First-principles data

Experimentally, Ag2HgSI2 (Cmc21) has a = 13.844, b = 7.47, c = 7.103 Å (diffraction, on the paper's own axes). Experimentally, Ag2HgSI2 (orthorhombic) has a density of 6.35 g/cm³ (X-ray density). According to r²SCAN, Ag₂HgSI₂ in Cmc2₁ has a lattice parameter a of 13.93 Å, a cell length b of 7.571 Å, a c of 7.222 Å, a volumetric mass density of 6.124 g/cm3, a mean nearest-neighbour (NN) spacing of 2.588 Å and a mean bond length at the S site for 4-fold coordination of 2.479 Å.
At the r²SCAN level, Zn substituting for Fe in Sr3CaFe4O12 in P4/mmm (1 in 8) shows a lattice parameter a of 5.389 Å, a c of 7.634 Å, a ⟨d⟩ from the doped site to its 6 NNs of 2.019 Å and a ΔV_atom/V_atom of 0.420 %.
At the r²SCAN level, Au6Ag2Zn3 in C2/m shows a lattice parameter a of 9.712 Å, a cell length b of 3.588 Å, a c of 10.87 Å, a volumetric mass density of 14.57 g/cm3, a mean nearest-neighbour (NN) spacing of 2.705 Å and a conventional-cell β of 106.5 deg.
According to r²SCAN, Si substituting for Al (site 2 of 2) in InAlSb2 in R3m (1 in 8) has a lattice parameter a of 4.510 Å, a c of 44.02 Å, a ⟨d⟩ from the doped site to its 4 NNs of 2.697 Å and a ΔV_atom/V_atom of 0.210 %.
According to GGA-PBEsol, cadmium incorporated on the manganese sublattice (Cd_Mn) (next to 4 Co and 4 Mn) in inverse Heusler Mn₂CoGa (substituted fraction x = 1/16) (remark: doubtful) has a lattice parameter a of 5.714 Å, a ⟨d⟩ from the doped site to its 8 NNs of 2.546 Å and a ΔV_atom/V_atom of 2.675 %.
At the r2SCAN+D3(BJ) level, V substituting for Ta in Ta2W2O11 in R-3m (1 in 4) shows a lattice parameter a of 5.580 Å, a c of 25.07 Å, a ⟨d⟩ from the doped site to its 6 NNs of 1.867 Å and a ΔV_atom/V_atom of -2.684 %.
According to r²SCAN, SrMg₅In₂ in Immm has a lattice parameter a of 4.585 Å, a cell length b of 8.521 Å and a c of 10.92 Å.
According to HSE, Ag substituting for Si in wadsleyite (Mg2SiO4) in Imma (1 in 8) has a lattice parameter a of 5.750 Å, a cell length b of 11.54 Å, a c of 8.336 Å, a ⟨d⟩ from the doped site to its 4 NNs of 2.040 Å and a ΔV_atom/V_atom of 2.768 %.